Compound & Space group & System & Functional & Calculated band gap [eV] & expt. \\
\hline
PtTaSi2 (100) & Pmn21 & film 3.5 angstroms in thickness & revPBE & 0.00 & - \\
calcite-type InBO3 & R-3c & - & HSE03 & 4.49 & band gap = 5.3 eV (calcite type, powder) \\
ordered AlTe0.5S0.5 & - & 2D slab & HSE06@PBE & 1.86 & - \\
Al2O3 & R3m & (11-20) surface, 6.0 Å film & HSE06@PBE & 5.85 & bulk Al2O3 (α (corundum), R-3c): band gap = 9.0 eV (approximate value) \\
zinc-blende GaP (110) & - & film 5.8 angstroms in thickness & HSE06@PBE & 1.13 & bulk GaP (zinc-blende, F-43m): band gap = 2.3 eV (indirect) \\
SnF4 & I4/mmm & - & HSE06@PBE & 5.68 & - \\
MgSnO2 & P21/m & (010) surface, 3.6 Å film & HSE06@PBE & 2.82 & - \\
NbZr2N3 (10-10) & P-3m1 & film 8.3 angstroms in thickness & optB88-vdW & 0.00 & - \\
SnPb4S2Te3 (11-20) & R-3m & film 8.8 angstroms in thickness & HSE03 & 1.40 & - \\
RuIrNiSi6 & Imm2 & (100) surface, 3.9 Å film & GGA-PBE & 0.00 & - \\
thortveitite-type Mg2As2O7 (110) & - & film 5.1 angstroms in thickness & HSE06@PBE & 5.32 & - \\
O'3-NiNaO2 (100) & - & film 7.5 angstroms in thickness & HSE03 & 1.58 & - \\
Ni2Fe3 & R-3m & - & vdW-DF2 & 0.00 & - \\
Hf2ZrSe6 & P-31m & sheet, 1 layer & HSE06@PBE & 1.26 & - \\
YSc2N3 & Immm & (001) surface, 19.5 Å film & r²SCAN & 0.23 & - \\
AlAgS2 & P3m1 & - & GGA-PBE & 1.90 & AlAgS2 (I-42d): band gap = 3.13 eV (single crystal, room-temperature gap) \\
ZnSiO3 & R32 & - & HSE06@PBE & 4.92 & - \\
ordered Ga0.8Al0.2As & Cm & - & HSE06@PBE & 1.41 & Ga0.8Al0.2As (alloy, F-43m): band gap = 1.7 eV (film, host layers of quantum well solar cell) \\
Pt4O4SeS3 & P3m1 & 2D slab, 1 layer thick & GGA-PBE & 1.10 & - \\
WSeS & Cm & - & PBE+D3(BJ) & 0.88 & WSeS (P3m1): optical gap = 1.89 eV (film, 1 layer, 4 K, reflectance contrast and photoluminescence) \\
AlIn2As2Sb (100) & Imm2 & film 4.3 angstroms in thickness & r²SCAN & 1.62 & - \\
AlAuTe2 (11-20) & R3m & film 8.9 angstroms in thickness & vdW-DF-cx & 1.37 & - \\
HfCaRb2Se4 & C2/m & - & HSE06@PBE & 1.94 & - \\
Ga2AlPAs2 (100) & Imm2 & film 8.0 angstroms in thickness & r²SCAN & 1.46 & - \\
natisite-type TiLi2GeO5 & - & - & HSE & 5.50 & - \\
HfZrN2 & R-3m & - & GGA-PBEsol & 0.00 & - \\
CdO & F-43m & - & HSE & 1.00 & CdO (Fm-3m): band gap = 0.8 eV \\
ordered Sb2Se0.5S2.5 & - & 2D slab & HSE03 & 1.68 & - \\
ordered In0.5Ga0.5Sb (11-20) & P3m1 & film 4.5 angstroms in thickness & GGA-PBE & 1.34 & bulk In0.5Ga0.5Sb (alloy, F-43m): band gap = 0.34 eV \\
Ni2SeS & P-6m2 & - & GGA-PBEsol & 0.00 & - \\
ordered Mg2Si0.75Ge0.25 & Pm-3m & - & PBE0 & 1.14 & - \\
Na3BiO4 & I-42m & (100) surface, 10.5 Å film & GGA-PBE & 0.83 & bulk Na3BiO4 (monoclinic, P2/c): band gap = 2.61 eV (powder) \\